Computed values

Ba₂LaO₆Ta [R3̄] (ε_biax = +4.5% in the (0001) plane, all other strains zero) was studied in r²SCAN, where its strain-induced change in total energy equals 56.62 meV per atom and its mean biaxial stress (tension positive) equals 10.98 GPa.

NiPdPtRu₃ [Pmm2] was studied in GGA-PBE, where its mean atomic volume equals 13.9 A^3/atom.

AlN₂Sc [P3m1] was studied in GGA-PBEsol, where its lowest zone-center optical phonon frequency (negative if imaginary) equals 207.1 cm^-1, its average high-frequency dielectric constant equals 5.936, its mean long-wavelength refractive index equals 2.436 and its Δn (n_e − n_o) equals -0.002.

Within GGA-PBEsol, GeO₄Si [C222₁] (under +3.6% shear between [010] and [100]) is found to have a m_h* (harmonic average over directions) of 2.748 m_0, a strain-induced change in total energy of 1.421 meV per atom and a shear stress component of 0.974 GPa.

GaS [R3̄m] was studied in PBE+D3(BJ), where its CBM effective mass equals 0.19 m_0.

Hf₂O₈VZr [Cmmm] was studied in PET-OMat-S (machine-learned potential) (remark: without LO-TO splitting), where its highest phonon wavenumber at q = 0 (without LO–TO splitting) equals 768 cm^-1.

Within PBE+rVV10L, I₂LiNaO₆ [Pc] (remark: doubtful: it includes the strain energy of another functional's geometry) is found to have a heat of formation of -1.04 eV per atom.

Within GGA-PBEsol, Co₂Pd₃Si₁₀ [I4/mmm] (constrained to the Co₂Ni₃Si₁₀ lattice) is found to have an electronic DOS in a window of about ±0.4 eV centered on the Fermi energy of 0.166 states/eV per atom.

Within LDA, Ag3In [P-3m1] (+2.4% biaxial strain in the (0001) plane, other dimensions held) is found to have a lowest zone-center optical phonon frequency (negative if imaginary) of 50.19 cm^-1.

Within r²SCAN, AlN₄Sc₃ [P2₁/m] ((001)-plane biaxial strain: -3.6%) is found to have a mean atomic volume of 10.1 A^3/atom.

Bi₂Hf₃S₃ [P6̄2m] was studied in GGA-PBEsol, where its mean atomic volume equals 23.3 A^3/atom.

Ni₃Ru₃TiW [Pmm2] ((100)-plane biaxial strain: +3%) was studied in GGA-PBE, where its electronic DOS in a window of about ±0.2 eV centered on the Fermi energy equals 1.011 states/eV per atom, its strain-induced change in total energy equals 16.55 meV per atom and its mean biaxial stress (tension positive) equals 6.227 GPa.

Within PBE+D3(BJ), ceria (CeO₂) [Fm3̄m] (under uniaxial strain of +2% in the [110] direction) is found to have a lowest zone-center optical phonon frequency (negative if imaginary) of 282.8 cm^-1.

Within r²SCAN+D3(BJ), AsClMg₂ [P3m1] ((0001)-plane biaxial strain: +2.4%) is found to have a strain-induced change in total energy of 8.697 meV per atom and a mean biaxial stress (tension positive) of 2.564 GPa.

Within PBE+U, BaCrF₆Na [P3̄1c] is found to have a maximum local spin moment of 2.910 μB.

As measured, MgO (Fm-3m) has a band gap of 7.8 eV. Within GGA-PBEsol, MgO [Fm-3m] is found to have a computed direct band gap of 4.385 eV.

Within GGA-PBEsol, Cd₂GeO₆Sn [R3] is found to have a mass per unit volume of 7.491 g/cc, a mean nearest-neighbor separation of 1.984 angstrom, a unit-cell edge length a of 5.407 angstrom, a cell parameter along the c axis of 13.45 angstrom and an average distance from the Cd site to its 3 nearest neighbors of 2.183 angstrom.

Within PBE+U, Cr₃F₁₂K₂Li [R3̄m] is found to have a magnetization M of 0.50 μB per atom.

Within r²SCAN, TaNbP2 [P4/mmm] is found to have a mass per unit volume of 8.640 g/cc, a mean nearest-neighbor separation of 2.525 angstrom, a unit-cell edge length a of 3.570 angstrom, a cell parameter along the c axis of 5.063 angstrom and an average distance from the P site to its 6 nearest neighbors of 2.527 angstrom.

Within GGA-PBEsol, HfLaLiO₆Ti [F4̄3m] is found to have a mean atomic volume of 12.3 A^3/atom.

When BiF6KRb2 (Fm-3m) is measured, the volume is 20.56 Å³/atom (diffraction). BiF₆KRb₂ [Fm3̄m] was studied in WC, where its mean atomic volume equals 21.5 A^3/atom.

Within PBE+D3(BJ), Fe4AsPCl2 [P4mm] (no spin) (remark: doubtful) is found to have an E − E_FM (reference started ferromagnetic) of 141.6 meV per Fe atom.

CoCr2O4 [F-43m] (on the lattice of CoGa2O4) was studied in GGA-PBE, where its mean nearest-neighbor separation equals 2.004 angstrom and its average distance from the Cr site to its 6 nearest neighbors equals 2.018 angstrom.

Experiment gives MoS2Se2W (alloy, P63/mmc) an optical gap of 1.74 eV (nanostructure, UV-Vis absorbance). MoS₂Se₂W [P6̄m2] was studied in PBE0, where its computed VBM–CBM gap equals 2.05 eV.

L11 CuNi [R3̄m] (at 4.5 gigapascals) was studied in GGA-PBEsol, where its lowest zone-center optical phonon frequency (negative if imaginary) equals 142.9 cm^-1.

Within rev-vdW-DF2, PbSSeZn [P3m1] (under uniaxial strain of +3% in the [0001] direction) (remark: without LO-TO splitting) is found to have a highest phonon wavenumber at q = 0 (without LO–TO splitting) of 266 cm^-1.

Within GGA-PBEsol, Cs2NaInCl6 [Fm-3m] (-0.8% biaxial strain in the (001) plane) is found to have a mean atomic volume of 28.6 A^3/atom.

Al₂As₄Ga₃Sb [R3m] ((0001)-plane biaxial strain: -0.8%) was studied in GFN1-xTB (tight binding), where its mean atomic volume equals 23.7 A^3/atom.

Li8HfO6 [R-3] was studied in GGA-PBEsol, where its unit-cell edge length a equals 5.443 angstrom, its cell parameter along the c axis equals 15.35 angstrom, its mass per unit volume equals 4.173 g/cc, its mean nearest-neighbor separation equals 1.925 angstrom, its d_min(O–first shell) equals 1.876 angstrom and its d_max from O to its first coordination shell equals 2.384 angstrom.

As₂Ga₅P₃ [R3m] was studied in vdW-DF2, where its heat of formation equals -0.37 eV per atom.

zinc blende GeSi ((001)-plane biaxial strain: -1.6%) was studied in Tersoff (force field), where its mean atomic volume equals 20.9 A^3/atom.

B2 MnZn [Pm3̄m] ((001)-plane biaxial strain: +1.6%) was studied in RPBE, where its magnetization M equals 0.00 μB per atom.